Computed values

| Crystal | Symmetry | System | lab value | Method | Remark | Result |
|---|---|---|---|---|---|---|
| Sn₂NiF₆ | #147 | in the ferromagnetic phase | - | B3LYP | - | net magnetization 0.22 Bohr magnetons per atom |
| SrNiCuSi | #160 | - | - | RPA@r2SCAN | - | enthalpy of formation -0.35 eV atom⁻¹ |
| Ni₂Pd₂Sn₃ | #38 | - | - | r2SCAN | without LO-TO splitting | highest Γ-point phonon frequency 223 cm⁻¹ |
| Sr₂MgGa₂As₄ | #12 | strained +4.5% in shear between [100] and [010] | - | MS-PBEl | - | electronic DOS in a window of about ±0.2 eV centered on the Fermi energy 0.106 states/eV per atom |
| NiCoPd3Al | P-6m2 | - | - | LDA | - | net magnetization 0.39 Bohr magnetons per atom |
| Ba₂PbTiO₆ | #225 | (001) in-plane biaxial strain of +3% | - | PBEsol | - | average high-frequency dielectric constant 6.348; zero-frequency electronic refractive index (directional average) 2.520 |
| vacancy-ordered double perovskite Cs2PtCl6 | Fm-3m | -0.8% uniaxial strain along [110] | unstrained Cs2PtCl6 (Fm-3m): volume = 29.35 Å³/atom (diffraction) | PBEsol | - | V/N 29.3 Å^3/atom |
| TaNbRe₄Mo₂ | #115 | - | - | PBEsol | - | electronic DOS in a window of about ±0.2 eV centered on the Fermi energy 0.808 states/eV per atom |
| SrPd₂Si₂ | #129 | - | - | PBEsol | - | V/N 18.1 Å^3/atom |
| Ba2SiS4 | Ama2 | - | - | SevenNet-0 (machine-learned potential) | - | wavenumber of the lowest-lying optical phonon at the Brillouin zone centre (negative if imaginary) 24.07 cm⁻¹ |
| Ni₉AlSn₂ | #139 | I4/mmm ordering, 67% unlike pairs | - | r2SCAN | - | V/N 12.1 Å^3/atom |
| CrRu₃ | #221 | uniaxial strain ε = +2.4% along [001] | - | r2SCAN | - | V/N 13.2 Å^3/atom |
| LuNi₂TaO₆ | #146 | - | - | r2SCAN | - | enthalpy of formation -2.52 eV atom⁻¹ |
| AuSbTe | #15 | - | - | GW (G0W0 from HSE06) | - | calculated lowest direct band-gap energy E_dir 1.060 eV |
| HfZr5C3N3 | Cm | - | - | PET-MAD-S 1.6 (machine-learned potential) | - | wavenumber of the lowest-lying optical phonon at the Brillouin zone centre (negative if imaginary) 125.8 cm⁻¹ |
| Ga₇AlSe₅S₃ | #156 | pressurized to 1 GPa | - | LDA | - | calculated energy band gap 1.11 eV |
| CsNpAgS3 | Cmcm | +3.6% biaxial strain in the (001) plane | - | HSE06 | - | net magnetization 0.50 Bohr magnetons per atom |
| Mg₂Be₄Se₃Te₃ | #156 | - | - | rSCAN | doubtful: it includes the strain energy of another functional's geometry | enthalpy of formation -0.79 eV atom⁻¹ |
| FrCrSe2 | R-3m | - | - | HSE06 | - | calculated energy band gap 1.47 eV |
| PbZnTe2 | R-3m | at 0.5 GPa | - | r2SCAN | - | relative volume change -0.956 % |
| Co₄Ni₃Ga | #139 | - | - | MACE-MPA-0 (machine-learned potential) | - | shear modulus (VRH average) 85.18 GPa; E_Hill 222.3 GPa; elastic tensor component C11 276.7 GPa; elastic tensor component C12 171.2 GPa; elastic tensor component C13 150.6 GPa; elastic tensor component C33 228.6 GPa |
| Ti2HfVN4 | R3m | -3% biaxial strain in the (0001) plane | - | r2SCAN | - | V/N 9.5 Å^3/atom |
| Zn2HgN6F6 | C2/m | - | - | LDA | - | calculated lowest direct band-gap energy E_dir 3.177 eV |
| C₄H₁₂F₄O₂Se₂Sn₂ | #2 | - | - | r2SCAN+D3(BJ) | - | calculated energy band gap 4.03 eV |